First-principles data

| formula | space group | system | theory | remark | result | experiment |
|---|---|---|---|---|---|---|
| Na2W2O7 (sodium ditungstate) | Cmce | - | PBE+D3 | D3 may have made this false | static relative permittivity 9 | static permittivity 8.1 (ceramic, microwave frequency) |
| forsterite (Mg2SiO4) | Pnma | - | optB86b-vdW | - | lattice parameter a 10.228 angstrom; unit-cell parameter b 6.002 angstrom; c lattice constant 4.781 angstrom | a = 10.187, b = 5.977, c = 4.75 Å (298 K, diffraction, on the paper's own axes) |
| Mn2SiO4 | Pnma | - | vdW-DF-cx | - | spin moment at the Mn site 4.11 Bohr magnetons | ordered moment 2.56 μB (tephroite, single crystal, for Mn, 20 K, M1 site, antiferromagnetic component, in applied magnetic field, polarized neutron diffraction) |
| cubic perovskite BZO | - | - | MS2 | - | isotropic shear modulus 99.3 GPa; Young's modulus (isotropic average) 247 GPa; aggregate Poisson's ratio 0.245; elastic stiffness constant C11 319 GPa; elastic stiffness constant C12 83.2 GPa; elastic stiffness constant C13 83.2 GPa | shear modulus 97.2 GPa (polycrystal, 96% dense, 298 K), Young's modulus 243 GPa, Poisson's ratio 0.237 (polycrystal, 96% dense, 298 K) |
| wurtzite-derived zinc silicon nitride | - | with r2SCAN cell and atomic positions | PBEsol-1/2 | - | computed bandgap 5.2 eV | - |
| Mo5Ge3 | P63/mcm | - | PBE+D3 | - | formation energy per atom -0.1 eV/atom | - |
| GdB6 (gadolinium hexaboride) | Pm-3m | - | BLYP | - | computed bandgap 0.0 eV | - |
| YCo3B2 | P6/mmm | - | MS2 | - | formation energy per atom -0.4 eV/atom | - |
| sulvanite copper niobium selenide | - | - | PBEsol | - | atomic volume 22 Å3/atom | - |
| wolframite-type zinc tungstate | - | - | PBE+U | - | elastic stiffness constant C33 268 GPa; elastic stiffness constant C44 58.5 GPa; elastic stiffness constant C66 17.0 GPa | - |
| MnGa4 | Im-3m | - | PBE+D3 | - | lattice parameter a 5.540 angstrom | a = 5.596 Å (cubic PtHg4 type, 300 K, powder X-ray diffraction) |
| delta-erbium sesquisulfide | - | - | vdW-DF2 | 4f levels left out | computed bandgap 1.7 eV | band gap 2.58 eV (monoclinic, single crystal) |
| ammonium chloride phase III | - | - | LAK | - | computed min. direct gap 5.77 eV | - |
| Heusler Ni2VGa | - | - | PBE+D3 | - | net magnetic moment μ 0.0 Bohr magnetons per atom | - |
| cristobalite-like boron phosphate | - | with r2SCAN cell and atomic positions | PBE0 | - | computed bandgap 10.3 eV | - |
| wulfenite (lead(II) molybdate) | - | - | MS2 | - | computed min. direct gap 2.89 eV | - |
| RbInS2 | C2/c | - | B3LYP | - | formation energy per atom -1.1 eV/atom | - |
| lillianite Pb3Bi2S6 | - | - | BEEF-vdW | - | lattice parameter a 4.161 angstrom; unit-cell parameter b 13.743 angstrom; c lattice constant 21.040 angstrom | a = 4.09, b = 13.58, c = 20.51 Å (diffraction, on the paper's own axes) |
| Lu5Si3 | P63/mcm | - | HSE06 | - | atomic volume 23 Å3/atom | volume 22.35 Å³/atom (diffraction) |
| scheelite-type barium tungstate | - | - | HSEsol | - | incompressibility 65 GPa | bulk modulus 57 GPa (scheelite, powder x-ray diffraction under pressure) |
| Na2Te (sodium telluride) | Fm-3m | structure from r2SCAN with the rVV10 vdW correction | PBE0 | - | computed min. direct gap 3.57 eV | - |
| A15 Ti3Ir | Pm-3n | - | MS2 | - | net magnetic moment μ 0.1 Bohr magnetons per atom | - |
| H3PO4 (phosphoric acid) | P2_1/c | - | revPBE+D3 | - | formation energy per atom -1.4 eV/atom | formation enthalpy -1279 kJ/mol (monoclinic) |
| rhombohedral bismuth | - | - | vdW-DF3-opt2 | - | elastic stiffness constant C33 37.7 GPa; elastic stiffness constant C44 14.8 GPa; elastic stiffness constant C66 26.0 GPa | C33 38.1 GPa (single crystal, 301 K, adiabatic), C44 11.3 GPa (single crystal, 300 K), C66 19.4 GPa (at 290 K, by ultrasonic pulse echo overlap, on a single crystal) |